First-principles data

TaRu<sub>3</sub> (space group Pm-3m) | rSCAN | density of states within about 0.4 eV of the Fermi level 1.058 states/eV per atom
Ca<sub>2</sub>HfZrS<sub>6</sub> (space group R3), neutral native calcium interstitial (Ca<sub>i</sub>), vs. pure elements, 30 atoms/cell | DFT-r2SCAN (remark: doubtful: it includes the strain energy of another functional's geometry) | defect formation energy -1.9 eV
PdAuSn<sub>8</sub> (space group C2), bismuth atom occupying a tin lattice site (Bi<sub>Sn</sub>) (site 1 of 2), 1/24 substitution | DFT-PBE (remark: doubtful: it includes the strain energy of another functional's geometry) | substitution energy 0.2 eV
Cs<sub>2</sub>Pb<sub>2</sub>Br<sub>3</sub>Cl<sub>3</sub> (space group Fmmm) | MACE-MPA-0+D3(BJ) (machine-learned potential) | volume 39 Å³ per atom
CoNiSi<sub>4</sub> (space group P-1), neutral nickel vacancy (V<sub>Ni</sub>), vs. pure elements, 36 atoms/cell | DFT-r2SCAN (remark: doubtful: it includes the strain energy of another functional's geometry) | defect formation energy 2.7 eV
AgRu (space group P-6m2), (11-20) surface, 8.1 Å film | DFT-r2SCAN | density of states within about 0.2 eV of the Fermi level 0.948 states/eV per atom
GeSSe (space group P3m1) | PBE+D3(BJ) | lattice constant a 3.504 Å | lattice constant c 11.61 Å | density 4.939 g/cm³ | mean distance to the nearest neighbour 2.478 Å | mean spacing of the layers 5.807 Å [lab value: GeSSe (β): density = 3.6 g/cm³ (phase obtained by shock compression)]
In<sub>3</sub>Ga<sub>3</sub>AsP<sub>5</sub> (space group Cm) | DFT-PBEsol | density 4.687 g/cm³ | mean distance to the nearest neighbour 2.418 Å | lattice constant a 6.965 Å | lattice constant b 12.06 Å | lattice constant c 7.002 Å | β of the conventional cell 109.3 °
ScInGa2O6 (space group R3) | DFT-PBEsol | energy of mixing from ScIn3O6 and ScGa3O6 in the R3 structure 7.703 meV/atom
C (space group R-3), (10-11) slab, 10.3 Å layer with hydrogen surface passivation | HSE06@PBE | theoretical band gap 3.8 eV [lab value: bulk C (diamond, Fd-3m): band gap = 5.5 eV (bulk)]
ZrSSe (space group P3m1), two-dimensional structure, 2 monolayers | HSE06@PBE (remark: doubtful) | ionization potential 6.3 eV
AgNO<sub>2</sub> (space group Imm2), neutral silver vacancy (V<sub>Ag</sub>), 32-atom supercell | DFT (LDA) | theoretical widest gap near the Fermi level 1.045 eV | theoretical gap between filled and empty levels 0.000 eV
AgCu<sub>2</sub>Sn (space group Cmcm), (001) slab, slab thickness = 6.6 Å | PET-OMAD-S (machine-learned potential) | surface energy 0.9 J/m²
FeCo2Ni2, (100) film, about 11 Å thick (on the ordered crystal's own axes), with Cu for the outermost Co | DFT-PBEsol | theoretical band gap 0.0 eV
1T-SnSe<sub>2</sub> (space group P-3m1) | PBEsol+D3(BJ) | volume 24 Å³ per atom [lab value: volume = 25.73 Å³/atom (diffraction)]
SrPd<sub>2</sub>As<sub>2</sub> (space group P4/mmm), indium atom occupying a palladium lattice site (In<sub>Pd</sub>), 8.33% In-doped | DFT-r2SCAN | density of states within about 0.4 eV of the Fermi level 0.306 states/eV per atom